{"formula": "Mn3Ta2O8", "sg": "I41/a, No. 88", "xc": "r²SCAN+rVV10", "remark": "in its own antiferromagnetic order", "magnetic moment [μB per atom]": 0.00}
{"formula": "rock-salt CsF", "sg": "Fm-3m, No. 225", "measured": "volume 27.11 Å³/atom (diffraction)", "xc": "rev-vdW-DF2", "volume [Å³ per atom]": 27.0}